Calculated properties

Formula, Space group, Case, Theory, Remark, Result, observed
SnSi5C6, P3m1, -, GFN1-xTB (tight binding), -, bulk modulus 201 GPa, -
CsRbSn2Cl6, P4/mmm, at 2 GPa, PBEsol, -, change in volume -6.484 %, -
Ag2CuO3, C2/c, -, MACE-MPA-0 (machine-learned potential), -, formation energy -0.4 eV per atom, -
Ti3Nb2C2N3, Imm2, "-2.25% biaxial strain in the (001) plane, other dimensions held", r2SCAN, -, mean distance to the nearest neighbour 2.116 Å; shortest distance from C to its first shell of neighbours 2.094 Å; longest distance from C to its first shell of neighbours 2.163 Å, -
TiNb2CN2, P3m1, +2.4% uniaxial strain along [11-20], r2SCAN, -, volume 11 Å³ per atom, -
BiInSb4Te9, -, "ultrathin sheet, -1.6% biaxial strain in its plane", PBEsol, doubtful, electron affinity 4.6 eV, -
niobium iron antimonide (NbFeSb), F-43m, +6.75% shear strain between [001] and [110], PBEsol, -, lowest optical phonon at the zone centre (negative if imaginary) 206.8 cm⁻¹, -
SnGe2Si3N8, Pm, at 10 GPa, SCAN, doubtful, hole mass (harmonic mean over directions) 2.338 m_e, -
MgZnTi2O6, R3, "+1% biaxial strain in the (0001) plane, other dimensions held", PBE, -, mean distance to the nearest neighbour 1.927 Å; shortest distance from Zn to its first shell of neighbours 2.059 Å; longest distance from Zn to its first shell of neighbours 2.289 Å, -
Ce2SnSiO8, I-4m2, -, PBE0, -, theoretical band gap 3.7 eV, -
Cr4TiVC4, C2/m, -, r2SCAN, doubtful: it includes the strain energy of another functional's geometry, formation energy -0.2 eV per atom, -
BaPbNb2O6, P4/mmm, -, SevenNet-0 (machine-learned potential), -, lowest optical phonon at the zone centre (negative if imaginary) -34.74 cm⁻¹, -
LaAgPbSb, P4/nmm, +3% biaxial strain in the (110) plane, PET-OMAD-S (machine-learned potential), -, "energy relative to the unstrained cell 13.58 meV/atom; mean in-plane stress, positive in tension 2.675 GPa", -
Y2InN3, P-3m1, at 10 GPa, r2SCAN, -, theoretical smallest direct gap 2.316 eV, -
LuIn3, Pm-3m, -, LDA, -, volume 22 Å³ per atom, volume = 23.59 Å³/atom (diffraction)
ordered Zr0.25Ti0.75N, Cmmm, -1.6% biaxial strain in the (001) plane, r2SCAN, -, longest distance from Ti to its first shell of neighbours 2.165 Å; strain normal to the (001) plane 1.062 %, -